KSrRhH6 (space group F-43m), +2% biaxial strain in the (110) plane by r2SCAN+D3(BJ)-ATM (remark: without LO-TO splitting) → highest optical phonon frequency at Γ 1899 1/cm
TiMoS3Se (space group P3m1), +1.5% uniaxial strain parallel to [11-20] by BEEF-vdW → average volume per atom 21 Å³/atom
Lu2Ti2O7 (space group C2/m) by HSE06 → length of lattice vector a 6.602 angstrom, b-axis lattice constant 9.259 angstrom, unit cell dimension c 5.216 angstrom, mass per unit volume 5.918 g/cm^3, mean distance to the closest neighbouring atom 1.888 angstrom, lattice angle β of the conventional cell 101.0 deg; vs measured: Lu2Ti2O7 (Fd-3m): density = 7290 kg/m³
rhombohedral indium monoselenide, (0001) biaxial strain, ε = -2% by PET-OMat-S+D3(BJ) (machine-learned potential) → average volume per atom 29 Å³/atom
cinnabar (HgS) (space group P3221) by SCAN0 → calculated bandgap 3.2 eV; vs measured: band gap = 2.0 eV
yttrium fluoroselenide (space group P4/nmm) by SevenNet-l3i5 (machine-learned potential) → enthalpy of formation -2.4 eV atom⁻¹
Li4OBrI (space group I4mm) by MGGAC → calculated lowest direct band-gap energy E_dir 6.011 eV
Y3RuZn2 (space group P4/mmm) by GGA-PBEsol → in-plane ρλ product 10.15 10⁻¹⁶ Ω m², ρ_0 × λ (∥ c) 15.11 10⁻¹⁶ Ω m², VRH Poisson's ratio 0.293, polycrystalline longitudinal sound velocity 4.478 km s⁻¹, shear sound speed (polycrystalline) 2.424 km s⁻¹, θ_D from the mean sound velocity 292.4 K